1. ReWSe₄ [P-6m2]: rev-vdW-DF2 mean atomic volume 20 Å3/atom
2. o-HfO₂ [Pca2₁]: WC mean atomic volume 11 Å3/atom [measured: HfO2 (P21/c): volume 11.53 Å³/atom (diffraction)]
3. Tl₄Pt [Im-3m]: PBE (remark: doubtful) DOS near EF (about ±0.2 eV) 0.652 states/eV per atom
4. pyrochroite MnH2O2 [P-3m1]: r2SCAN+rVV10 (remark: not the ground state; doubtful) hole eff. mass (directional harmonic avg.) 1.257 m_0
5. Ti₂TaHfSi₄ [Pmmm], at 12 GPa: PBEsol unit cell dimension a 3.543 angstrom, cell length b 4.247 angstrom, cell parameter along the c axis 7.517 angstrom, theoretical density 8.332 g/cc, average distance from each atom to its closest neighbor 2.571 angstrom, min. Ta–1NN distance 2.584 angstrom
6. Cu2ZnSnS3Se [C2]: r2SCAN hole eff. mass (directional harmonic avg.) 0.248 m_0, relative energy vs. the P1 ordering with 50% heteroatomic pairs 0.856 meV per atom
7. Hf₃Ge₃N₈ [C2]: PBE ΔHf -0.6 eV per atom
8. LiInO2 [I41/amd], +2.4% biaxial strain in the (001) plane: PBEsol unit cell dimension a 4.443 angstrom, cell parameter along the c axis 8.967 angstrom, theoretical density 5.769 g/cc, average distance from each atom to its closest neighbor 2.166 angstrom, min. O–1NN distance 2.146 angstrom, maximum first-shell O–neighbour separation r_max 2.224 angstrom [measured: unstrained LiInO2 (tetragonal, α-LiFeO2 type, I41/amd): a = 4.316, c = 9.347 Å (X-ray diffraction)]
9. Pd6Ge2Si [P-6]: PET-OMat-S (machine-learned potential) ΔHf -0.6 eV per atom
10. Al₂FeLa₃O₉ [P4/mmm], +1% uniaxial strain along [001]: PBEsol unit cell dimension a 3.776 angstrom, cell parameter along the c axis 11.53 angstrom, theoretical density 6.774 g/cc, average distance from each atom to its closest neighbor 2.048 angstrom, min. Fe–1NN distance 1.888 angstrom, maximum first-shell Fe–neighbour separation r_max 1.959 angstrom
11. PtNi₂Co [P2/m]: SevenNet-l3i5 (machine-learned potential) ΔHf 0.0 eV per atom
12. TiNbCo6 [P4/mmm]: SevenNet-l3i5 (machine-learned potential) incompressibility 185 GPa
13. TiSiO₄ [F-43m]: GW (G0W0 from PBE) calculated band gap 7.1 eV
14. CuAgNi [I4mm], at 3 GPa: rSCAN mean atomic volume 13 Å3/atom
15. ZrSnS2Se2 [P3m1]: rev-vdW-DF2 mean atomic volume 24 Å3/atom
16. Zn4Te2SSe [C2], C2 order: Stillinger-Weber (force field) shear modulus (VRH average) 32.87 GPa, Hill-averaged Young's modulus 86.99 GPa, highest Γ-point phonon frequency of the simulation cell 417.4 cm-1, total-energy difference E − E(ordered Amm2) -1.398 meV per atom, isotropic Poisson ratio (VRH) 0.324, aggregate compressional wave velocity VP 4.908 km s⁻¹
17. Sn₂MgCdO₆ [R3], -1.2% biaxial strain in the (11-20) plane: PBE mean atomic volume 12 Å3/atom
18. MgCaAsBr [Pmm2], on the lattice of CaMgAsI: MS2 calculated direct gap Eg,dir 1.586 eV
19. ZrHfCl₈ [P2], -1% biaxial strain in the (100) plane: LDA (remark: doubtful) hole eff. mass (directional harmonic avg.) 1.797 m_0
20. ReMoWS₆, two-dimensional crystal, +2.4% uniaxial strain in its plane, at right angles to a shortest lattice vector: r2SCAN in-plane transverse strain -0.695 %
21. TiHfPb₂O₆ [P4mm]: PBE (remark: without LO-TO splitting) highest phonon wavenumber at q = 0 (without LO–TO splitting) 762 cm-1
22. Y2AsTe2S [P-3m1]: r2SCAN DOS near EF (about ±0.2 eV) 0.800 states/eV per atom
23. MoNb₂TiN₄ [P2/m]: WC DOS near EF (about ±0.2 eV) 0.281 states/eV per atom
24. Ni3Si [Pm-3m], +1.2% biaxial strain in the (111) plane: PBE Fermi-surface average of vF 1.667 10⁵ m/s, strain energy per atom 5.111 meV per atom, mean biaxial stress (tension positive) 5.854 GPa
25. WMo [Cmme], +1% biaxial strain in the (010) plane: EAM (force field) lowest q = 0 optical phonon frequency ν_opt (minus sign if imaginary) 96.85 cm-1
26. AuHf₂ [I4/mmm]: PBE mean atomic volume 21 Å3/atom [measured: volume 20.19 Å³/atom (diffraction)]
27. cubic BAs [F-43m]: TASK CBM effective mass 0.27 m_0
28. W₂O₃Te₃ [Cmm2]: PET-MAD-S 1.6 (machine-learned potential) (remark: doubtful: it relaxed to a cell whose proportions differ from the given one's by over 8%) mean atomic volume 32 Å3/atom
29. Al₈Cu₃Rh [C2]: optB88-vdW (remark: doubtful: it includes the strain energy of another functional's geometry) ΔHf -0.3 eV per atom
30. HfZrN₂ [P-6m2]: MACE-MPA-0 (machine-learned potential) shear modulus (VRH average) 150.2 GPa, Hill-averaged Young's modulus 375.1 GPa, second-order elastic constant C11 462.8 GPa, second-order elastic constant C12 138.9 GPa, second-order elastic constant C13 131.9 GPa, second-order elastic constant C33 507.3 GPa
31. CdMg₃F₈ [Pm-3m]: PBE (remark: without LO-TO splitting) highest phonon wavenumber at q = 0 (without LO–TO splitting) 473 cm-1
32. In₂AsP [P-4m2]: r2SCAN DOS near EF (about ±0.2 eV) 0.374 states/eV per atom, Fermi-surface average of vF 10.00 10⁵ m/s